When SrClF (space group R3̄m) is calculated with r2SCAN+rVV10, the volume is 23.1 Å³/atom. Experiment gives SrClF (P4/nmm) a volume of 19.74 Å³/atom (diffraction). When SnCuNaSe₂ (space group P6₃mc) is calculated with HSE06 hybrid DFT, the volume is 23.6 Å³/atom. When ThCrS₃ (space group Pnma) (element: Cr) is calculated with r2SCAN+U (U by linear response), the band gap by r2SCAN+U, with its own U and no V is 2.39 eV. When Ru2CuBe3 (space group P-3m1) is calculated with r2SCAN meta-GGA, the volume is 10.2 Å³/atom. We ran DFT (PBE) on Mo₂VC₃ (space group P6₃/mmc) and found that its net moment is 0.00 μB/atom. When Fe₄KCsO₇ (space group F4̄3m) is calculated with r2SCAN+U, the net moment is 0.00 μB/atom. We ran HSE06 hybrid DFT on GaLiSiO₄ (space group I2₁2₁2₁) and found that its calculated least direct gap is 5.86 eV. When TlBCl₄ (space group P1̄) (compare: structure) is calculated with DFT (PBE), the band gap in PBE is 2.63 eV. When Ta₂LuRb₂CsO₈ (space group P3̄m1) is calculated with r2SCAN meta-GGA, the net moment is 0.00 μB/atom. When CrO₂ (space group Pnma) is calculated with r2SCAN meta-GGA, the net moment is 0.67 μB/atom. Experiment gives CrO2 (P42/mnm) a saturation moment per atom of 0.677 μB. When InCl (space group Fm3̄m) (start: HSE06) is calculated with G0W0 from HSE06, the least direct gap by G0W0 from HSE06 is 2.84 eV and the excess of the least direct gap over the band gap by G0W0 from HSE06 is 0.00 eV. We ran r2SCAN+rVV10 on Cs₂TeI₄Br₂ (space group I4/mmm) and found that its net moment is 0.00 μB/atom. When Li₂Na₃BO₄ (space group C2/c) is calculated with DFT (PBE), the net moment is 0.00 μB/atom. We ran r2SCAN meta-GGA on B₄O₃N₂ (space group Imm2) and found that its net moment is 0.00 μB/atom. We ran r2SCAN meta-GGA on Cu₂LaBaO₆ (space group P4/mmm) and found that its net moment is 0.00 μB/atom. We ran r2SCAN+U fit to orders, Monte Carlo on Mn2O3 (space group Cc) (transition: Curie) and found that its Curie temperature by the fit to orders is 177 K. As measured, Mn2O3 (γ, tetragonal spinel-like, I41/amd) has a Curie temperature of 39 K.